Simulation summary

## tetragonal ordered AlP<sub>0.5</sub>Sb<sub>0.5</sub> (space group P-4m2)
r2SCAN+D3(BJ) results
average volume per atom: 24 Å^3/atom

## monoclinic LiZr<sub>2</sub>S<sub>4</sub> (space group C2/m)
PET-OMat-S (machine-learned potential) results
average volume per atom: 21 Å^3/atom

## trigonal TiMo<sub>3</sub>CN<sub>3</sub> (space group P3m1)
r²SCAN results
average volume per atom: 10 Å^3/atom

## Al2PAs (space group R3m), -2.4% biaxial strain in the (11-20) plane
r²SCAN results
average volume per atom: 21 Å^3/atom

## tetragonal HfGeO<sub>4</sub> (hafnium germanate) (space group P-4m2)
SevenNet-l3i5 (machine-learned potential) results
average volume per atom: 11 Å^3/atom
measured: HfGeO4 (I41/a): volume 10.34 Å³/atom (diffraction)

## trigonal InAuNiSn (space group P3m1)
PBE results
average volume per atom: 20 Å^3/atom

## monoclinic NaCuH<sub>2</sub>O<sub>2</sub> (space group Pm)
PBEsol results
average volume per atom: 9 Å^3/atom

## rock-salt hafnium nitride
PBEsol results
average volume per atom: 11 Å^3/atom
measured: volume 11.53 Å³/atom (diffraction)

## SnSi4Ge5 (space group Imm2)
PBE results
average volume per atom: 24 Å^3/atom

## Si7C3Ge4 (space group Imm2), at 10 GPa
PBEsol results
average volume per atom: 15 Å^3/atom

## chalcopyrite copper indium diselenide (space group I-42d), -0.75% isotropic strain within the (001) plane
SevenNet-0 (machine-learned potential) results
average volume per atom: 25 Å^3/atom
measured: unstrained CuInSe2 (I-42d): volume 24.26 Å³/atom (diffraction)

## cubic AgSn<sub>2</sub> (space group Fm-3m)
LDA results
average volume per atom: 24 Å^3/atom

## In4Ga3N6As (space group R3m)
PBEsol results
average volume per atom: 15 Å^3/atom

## cubic BaBrI (space group F-43m), at a pressure of 4 GPa
PBEsol results
average volume per atom: 37 Å^3/atom

## hexagonal HfSiC<sub>2</sub> (space group P6<sub>3</sub>mc)
PBE results
average volume per atom: 13 Å^3/atom

## monoclinic ordered Cd<sub>0.25</sub>Zn<sub>0.75</sub>O (space group Cm), +2.4% isotropic strain within the (001) plane
PET-OMat-S (machine-learned potential) results
average volume per atom: 14 Å^3/atom

## nickeline (nickel arsenide) (space group P6<sub>3</sub>/mmc)
PBEsol results
average volume per atom: 14 Å^3/atom
measured: volume 14.07 Å³/atom (diffraction)

## CdPbH3F3 (space group Pmmm)
PBE results
average volume per atom: 19 Å^3/atom

## rhombohedral AuInCl<sub>4</sub> (space group R-3m)
PBE+D3(BJ) results
average volume per atom: 24 Å^3/atom

## LuCuSbI (space group P3m1)
PBEsol results
average volume per atom: 28 Å^3/atom

## trigonal AlBN<sub>2</sub> (space group P-3m1)
LDA results
average volume per atom: 11 Å^3/atom

## cubic Mg<sub>2</sub>AuAg (space group Fm-3m), +1.5% isotropic strain within the (111) plane
LDA results
average volume per atom: 17 Å^3/atom

## tetragonal Ba<sub>2</sub>CaMoO<sub>6</sub> (space group I4/m)
LDA results
average volume per atom: 14 Å^3/atom
measured: Ba2CaMoO6 (Fm-3m): volume 14.71 Å³/atom (diffraction)

## orthorhombic SbB<sub>5</sub>P<sub>6</sub> (space group Amm2)
GFN1-xTB (tight binding) results
average volume per atom: 17 Å^3/atom